Simulation summary

LDA gives $\mathrm{N_{O}}$ (site 6 of 8) in ordered Mg$_{0.25}$Cd$_{0.5}$Zn$_{0.25}$O (No. 8) (6.25% N) a net spin moment of the cell of 1 μB and a largest spin moment on one atom of 0.745 μB. r2SCAN gives the calcium yttrium palladium boride CaYPd$_8$B$_2$ (No. 162) a density of states within about 0.4 eV of the Fermi level of 0.281 states/eV per atom. r2SCAN gives intermetallic Zr$_5$Al$_3$ (No. 69) an energy of formation of -0.33 eV per atom. In experiments on Zr5Al3 (I4/mcm), the formation enthalpy is -384 kJ/mol (Knudsen effusion). r2SCAN predicts that a thin film exposing the (100) face of F$_3$GeK (about 14 Å thick (on the ordered crystal's own axes)) has an electron affinity of 1.42 eV.